Li2SiO3 [Cmc21], -2.4% biaxial strain in the (100) plane; r2SCAN; lowest optical phonon frequency at Γ (imaginary shown as negative) 218.7 cm^-1; mean electronic dielectric constant ε_∞ 2.584; mean long-wavelength refractive index 1.607; vs measured: unstrained Li2SiO3 (Cmc21): refractive index = 1.61 (at 589 nm, greatest principal value)
GaAlN₂ [No. 156], biaxially strained by +2.4% in the (0001) plane; GW (G0W0 from PBE); theoretical band gap E_g 3.90 eV
ScInN₂ [No. 166], biaxially strained by +1% in the (0001) plane; r²SCANh; theoretical band gap E_g 3.02 eV
VOF₃ [No. 14], biaxially strained by -1.5% in the (010) plane; LDA; theoretical minimum direct band gap 3.312 eV
Ga₅InN₆ [No. 156], biaxially strained by +1% in the (0001) plane; HSE06@PBE; theoretical band gap E_g 1.95 eV
w-BN, biaxially strained by +3% in the (0001) plane; PBE; average volume per atom 6.3 A^3/atom; vs measured: unstrained BN (F-43m): volume = 5.91 Å³/atom (diffraction)
Pb2HfTiO6 [Pmm2], -3% biaxial strain in the (001) plane; PBE; length of lattice vector a 3.932 angstrom; unit cell dimension b 7.771 angstrom; cell parameter along the c axis 4.696 angstrom; calculated density 8.526 g/cm³; ⟨d_NN⟩ 2.033 angstrom; shortest center-to-vertex distance in the O coordination polyhedron 1.753 angstrom
HfTi3VN5 [Cm], +1% biaxial strain in the (100) plane; r2SCAN; average volume per atom 10.0 A^3/atom